Computed values

Task: estimate the HSEsol result for Zn8Ge8BiSb15 (space group C2, No. 5).
Answer: ΔHf 0.0 eV per atom

Q: What does r2SCAN give for GeIrO4 (space group Cmmm, No. 65)?
A: The ρ is 9.02 g/cm³, the formation energy ΔEcp relative to the most competing phases is 99 meV/atom, the cohesive energy is 5.01 eV per atom and the electronic DOS g(EF) is 0.24 per eV per atom.

Q: What does r²SCAN+rVV10 give for Hg4SiS6 (space group Cc, No. 9)?
A: The incompressibility is 44 GPa.

Q: What does r²SCAN+rVV10 give for Al8In3CrSb12 (space group P1, No. 1) (remark: the magnetic order is undecided)?
A: The largest atom-resolved magnetic moment is 3.40 μB, the magnetic polarization J is 0.05 T, the absolute DOS spin polarization at EF is 100 % and the lowest energy among non-FM spin configurations, referenced to FM is 1 meV per magnetic atom.

Task: estimate the r2SCAN result for Pd4Mg2Tb4H (space group Amm2, No. 38) (spin polarization neglected).
Answer: mean atomic volume 20 Å³ per atom

Q: What does r²SCAN+rVV10 give for the (001) surface of La3BiO2 (space group C2/m)?
A: The work function Φ is 3.0 eV.

Task: estimate the GW (G0W0 from r²SCAN) result for Ga16Ge8OS7 (space group I-4, No. 82) (start: r²SCAN).
Answer: calculated energy band gap 1.1 eV

Q: What does r²SCAN+rVV10 give for a (31-1) slab of TmSb15Br48 (space group Cm, No. 8)?
A: The E_surf is 0.2 J m⁻².

Q: What does r2SCAN give for ScGeO (space group P4/nmm, No. 129)?
A: The γ (most stable face and termination) is 0.89 J m⁻² and the Φ (lowest-energy face, lowest-energy termination) is 4.25 eV.

In experiments on NbSbO4 (Pna21), the band gap is 3.1 eV (powder, diffuse reflectance).
Q: What does HSE06 give for NbSbO4 (space group P-1, No. 2)?
A: The calculated energy band gap is 3.5 eV.

Task: estimate the r2SCAN result for the (01-12) surface of KAu31S16 (space group R-3m) (remark: perhaps lowered by a distortion).
Answer: E_surf 0.5 J m⁻²

Q: What does HSE06 give for Ba3OTe2 (space group P4/nmm, No. 129)?
A: The calculated energy band gap is 1.3 eV.

Task: estimate the r²SCAN+U result for CoCd7Cu16O32 (space group C2, No. 5) (remark: the magnetic order is undecided).
Answer: magnetic moment 0.1 μB/atom

Task: estimate the HSE06 result for TiCu2Cs2Te4 (space group C222, No. 21).
Answer: calculated minimum direct band gap 2.01 eV and calculated Eg^SOC 1.54 eV

Task: estimate the r2SCAN result for Bi2AgPm (space group P4/nmm, No. 129) (remark: +1.95 eV on another face).
Answer: OOH adsorption energy (r2SCAN) 2.36 eV

Q: What does r2SCAN give for Nb7Ga24Pb (space group P4/mmm)?
A: The incompressibility is 120 GPa.